| Formula | Symmetry | Case | experiment | Method | Remark | Result |
|---|---|---|---|---|---|---|
| lanthanum tantalate | I4$_1$/a | under 10 GPa | - | PBEsol | - | hole mass (harmonic mean over directions) 2.059 m_e |
| AlB$_4$Sb$_5$ | Imm2 | - | - | r2SCAN | doubtful: the gap is so narrow that the bands may be inverted | hole mass (harmonic mean over directions) 0.207 m_e |
| C$_{14}$H$_{14}$Cl$_2$N$_2$O$_4$Pt | C2/c | under 4.5 GPa | - | rVV10 | doubtful | hole mass (harmonic mean over directions) 3.859 m_e |
| lithium persulfide | P6$_3$/mmc | +1.5% equibiaxial strain in (0001) | - | vdW-DF3-opt1 | - | hole mass (harmonic mean over directions) 0.884 m_e |
| HgAlBSnO$_6$ | R3 | - | - | r2SCAN | doubtful | hole mass (harmonic mean over directions) 1.875 m_e |
| SrTaNO$_2$ | Pmc2$_1$ | ε_[010] = -2%, uniaxial | - | r2SCAN | doubtful | hole mass (harmonic mean over directions) 0.763 m_e |
| Ag2TlNbO4 | I-42m | - | - | LDA | - | hole mass (harmonic mean over directions) 1.567 m_e |
| C$_6$H$_6$Al$_2$F$_2$O$_4$ | P-1 | - | - | r²SCAN+D4 | doubtful | hole mass (harmonic mean over directions) 1.790 m_e |
| SeBr$_3$ | Cm | - | - | TASK | doubtful | hole mass (harmonic mean over directions) 3.270 m_e |
| potassium barium phosphide KBaP | F-43m | +2.4% equibiaxial strain in (110) | - | PBEsol | doubtful | hole mass (harmonic mean over directions) 1.249 m_e |
| rubidium lead telluride Rb$_2$PbTe$_2$ | Ibam | -0.75% equibiaxial strain in (001) | - | PBEsol | doubtful | hole mass (harmonic mean over directions) 1.584 m_e |
| SrSbS$_4$ | P-1 | - | - | WC | - | hole mass (harmonic mean over directions) 0.910 m_e |
| uranium cadmium oxide UCdO$_4$ | R-3m | +4.5% equibiaxial strain in (0001) | - | r2SCAN | - | hole mass (harmonic mean over directions) 2.257 m_e; energy relative to the unstrained cell 27.52 meV/atom; mean in-plane stress, positive in tension 7.136 GPa |
| yttrium tungsten sulfide Y$_6$WS$_{12}$ | R-3 | -0.8% equibiaxial strain in (0001) | - | PBEsol | - | hole mass (harmonic mean over directions) 0.581 m_e; energy relative to the unstrained cell 1.377 meV/atom; mean in-plane stress, positive in tension -1.100 GPa |
| ordered Hf$_{0.75}$Zr$_{0.25}$O$_2$ | I-42m | -1% equibiaxial strain in (001) | - | LAK | doubtful | hole mass (harmonic mean over directions) 1.279 m_e |
| HgGaSbSe | R3m | - | - | HSE06 | doubtful: the gap is so narrow that the bands may be inverted | hole mass (harmonic mean over directions) 0.068 m_e |
| C5H12Cl2N4OZn | P-1 | - | - | rVV10 | doubtful | hole mass (harmonic mean over directions) 4.538 m_e |
| sodium calcium lutetium hydride NaCaLuH$_6$ | P-6 | +0.8% equibiaxial strain in (11-20) | - | HSE06 | doubtful | hole mass (harmonic mean over directions) 1.252 m_e |
| C6H9N5Pd | P-1 | at 2 GPa | - | r²SCAN+rVV10 | doubtful | hole mass (harmonic mean over directions) 2.996 m_e |
| ordered AlP$_{0.2}$Sb$_{0.8}$ | R3m | +1.5% equibiaxial strain in (0001) | - | r²SCAN+rVV10 | - | hole mass (harmonic mean over directions) 0.222 m_e |
| In7P5As2 | I-4m2 | - | - | SCAN+rVV10 | - | hole mass (harmonic mean over directions) 0.111 m_e |
| Mg$_2$Ti$_2$Ir$_2$InAl | P-4m2 | +1% equibiaxial strain in (001) | - | PBEsol | - | hole mass (harmonic mean over directions) 0.679 m_e; median energy of the optical transitions 2.358 eV; energy relative to the unstrained cell 1.191 meV/atom; mean in-plane stress, positive in tension 1.281 GPa |
| magnesium hafnium oxide Mg$_2$HfO$_4$ | C2/m | - | - | TPSS | - | hole mass (harmonic mean over directions) 0.899 m_e; median energy of the optical transitions 9.346 eV |
| La2NiHgO6 | R-3 | - | - | LDA | doubtful | hole mass (harmonic mean over directions) 2.625 m_e |
| Al$_5$Sb$_3$Te$_3$ | Pmm2 | - | - | mBJ | - | hole mass (harmonic mean over directions) 0.816 m_e |
| C26H12S8 | P-1 | at 2 GPa | - | LDA | doubtful | hole mass (harmonic mean over directions) 0.798 m_e |
| magnesium cadmium mercury telluride Mg$_3$Cd$_2$HgTe$_6$ | Cm | - | - | LDA | - | hole mass (harmonic mean over directions) 0.265 m_e |
| wurtzite zinc sulphide | - | +3% biaxial (11-20) strain at constant perpendicular cell length | unstrained ZnS (P63mc): hole mass = 1.4 m_e (along c, top) | PBEsol | - | hole mass (harmonic mean over directions) 0.420 m_e; energy relative to the unstrained cell 17.34 meV/atom; mean in-plane stress, positive in tension 4.919 GPa |
| lutetium tantalate | Cmc2$_1$ | [001] axis strained by +3%, remaining dimensions unchanged | - | TASK | - | hole mass (harmonic mean over directions) 2.032 m_e |
| C$_{26}$H$_{10}$F$_4$S$_4$ | P2$_1$/c | under 1.5 GPa | - | HSE06+D3(BJ) | doubtful | hole mass (harmonic mean over directions) 4.342 m_e |
| FePb2C6P6 | P-3 | - | - | r2SCAN | doubtful | hole mass (harmonic mean over directions) 0.805 m_e |
| C10H8N6 | P21 | at 1 GPa | - | rVV10 | doubtful: two programs disagree under rVV10 | hole mass (harmonic mean over directions) 7.388 m_e |